Simulation summary

MoAg4Zn5 (P4/mmm)
functional: r2SCAN
magnetic moment: 0.0 μB per atom

wadeite-type K2TiSi3O9
functional: r2SCAN
calculated band gap: 3.8 eV

CaMgHg2 (Fm-3m)
functional: r2SCAN
calculated band gap: 0.0 eV

Sr2RhTaO6 (P21/c)
functional: r2SCAN
static dielectric constant: 20

Li19Nb3Rh2Te5 (P4mm, No. 99), wavelength: 633, thickness: 10
functional: r²SCAN, for the best-conducting or the mean polarisation
remark: above a zero of ε1 at 1.98 eV that is too damped to count
energy of the lowest plasmon for the best-conducting or the mean polarisation: 12.34 eV

Ca3Y5Cu2Zn2 (Pm)
functional: r2SCAN
density: 4.29 g/cm³
energy above competing phases: 72 meV/atom
cohesive energy: 3.27 eV/atom
states at Fermi level: 0.69 per eV per atom

BaSbO3 (R-3, No. 148), gap: HSE06, wavelength: 589, thickness: 500
functional: an independent-particle absorption spectrum (r²SCAN+rVV10, shifted to HSE06's gap)
calculated height of the onset of absorption above the band gap: 1.18 eV
spread of the onset of absorption between polarisations: 0.00 eV
absorption coefficient at 589 nm: 0.00 per μm
limiting solar efficiency of a film 500 nm thick: 4.2 %
refractive index at 589 nm: 2.65
birefringence at 589 nm: 0.023

Ba4Ti3SnO12 (Cm), no spin
functional: r²SCAN+rVV10
formation energy: -3.3 eV per atom

IrO2 (P-3m1)
functional: r²SCAN, for the best-conducting or the mean polarisation
energy of the lowest plasmon for the best-conducting or the mean polarisation: 2.12 eV

HgMoO4 (I41/amd, No. 141)
functional: r²SCAN+D4
magnetic moment: 0.0 μB per atom

SbPO4 (P21/m, No. 11)
functional: r2SCAN
mean mass of the heavier carrier: 2.46 mₑ
ratio of the heavier carrier's mean mass to the lighter one's: 2.36

AgO (Cccm, No. 66)
functional: r²SCAN, from the optical spectrum
plasma energy of the free electrons: 2.97 eV

tetragonal AgInS2
functional: a calculation of effective masses (r²SCAN on HSE06's structure, without spin-orbit coupling)
mean hole mass: 0.861 mₑ
density-of-states mass of the electrons: 0.143 mₑ
electron mass in the lightest direction: 0.143 mₑ
electron mass in the heaviest direction: 0.157 mₑ
electrons' distance to the next band at their edge: 2.33 eV
density-of-states mass of the holes: 0.952 mₑ

(H3O)Ge2H2Br (P3m1, No. 156)
functional: r²SCAN+rVV10
magnetic moment: 0.0 μB per atom

Sr2GaSbO6 (I4/m)
functional: r2SCAN
remark: with a line 83% as strong at 249 cm⁻¹
frequency of the strongest infrared line: 656 cm⁻¹

Mg4Ti4C3O5 (R-3m)
functional: r2SCAN
magnetic moment: 0.0 μB per atom

Li6CoF8 (Fm-3m)
functional: r²SCAN+U
magnetic moment: 0.0 μB per atom

Ca3PN (R-3c, No. 167)
functional: r2SCAN
static dielectric constant: 30

HfN (P63/mmc, No. 194)
functional: r²SCAN+rVV10
volume: 12 Å³ per atom
measured: HfN (Fm-3m): volume 11.53 Å³/atom (diffraction)

TaOCl2 (C2/m, No. 12)
functional: HSE06
electronic permittivity: 3.89
lowest optical vibration at Γ: 61 cm⁻¹
highest vibration at Γ, with the longitudinal shift: 860 cm⁻¹
largest principal Born charge of Ta: 8.97 e
largest principal refractive index: 2.21

Ba2NdGaO5 (P21, No. 4)
functional: r2SCAN
largest coupling of a longitudinal thickness vibration: 3.2 %
largest longitudinal piezoelectric strain coefficient: 11.6 pC/N
largest longitudinal piezoelectric stress coefficient: 0.92 C/m²
largest transverse coefficient e31,f of a clamped film: 1.42 C/m²
largest longitudinal piezoelectric voltage coefficient: 58.6 mV m/N
largest harvesting figure e31,f²/ε: 7.1 GPa

Cs2NiSb2 (Cmcm, No. 63)
functional: r²SCAN+rVV10
volume: 36 Å³ per atom

tetragonal BiOCl (P4/nmm)
functional: HSE06
calculated least direct gap: 4.08 eV
measured: smallest direct gap 3.5 eV (298 K, optical absorption)

2H-TaTe2
functional: r²SCAN+rVV10, for the best-conducting or the mean polarisation
photon energy at which transitions between bands give an ε2 of 1 for the best-conducting or the mean polarisation: 0.56 eV
energy of the lowest plasmon for the best-conducting or the mean polarisation: 0.57 eV

Sn(SCN)2 (P-1, No. 2)
functional: r²SCAN, of the electrons alone, at long wavelengths
birefringence: 0.596
refractive index: 2.144

BaTl (Pm-3m, No. 221)
functional: HSE06
formation energy: -0.5 eV per atom

YAgS2 (Pnma)
functional: r²SCAN with independent particles and HSE06's gap
electronic permittivity by independent particles: 6.05
Abbe number: 12.6
spread of the onset of absorption between polarisations: 0.34 eV
limiting solar efficiency of a film 500 nm thick: 2.3 %
absorption coefficient at 589 nm: 0.00 per μm

YZr3N2 (P63/mmc)
functional: a learned potential, which relaxed it where DFT didn't
volume, as a learned potential alone relaxes it: 16.69 Å³ per atom
formation energy, as a learned potential alone relaxes it: -1.242 eV per atom
energy above rivals, as a learned potential alone relaxes it: 87 meV per atom

Be10P2Se7 (P42/nmc, No. 137)
functional: r²SCAN+rVV10 with independent particles and HSE06's gap, where absorption reaches 1 per μm
remark: 1.27 eV above the gap
photon energy at which absorption reaches 1 per μm: 2.99 eV

2H-SnS2
functional: r2SCAN
electron effective mass: 0.41 electron masses

NaPF6 (P63)
functional: r²SCAN, of the electrons alone, at long wavelengths
birefringence: 0.006
refractive index: 1.293

NaCuTa2N4 (P-3m1, No. 164)
functional: r2SCAN
magnetic moment: 0.0 μB per atom